Computed values

orthorhombic LiO$_2$Cl in Cmcm, under 3 GPa pressure
functional: r2SCAN+rVV10
cell volume per atom: 12 Å³/atom
experimental value: LiO2Cl (P42/ncm) at ambient pressure: volume 14.35 Å³/atom (293 K, diffraction)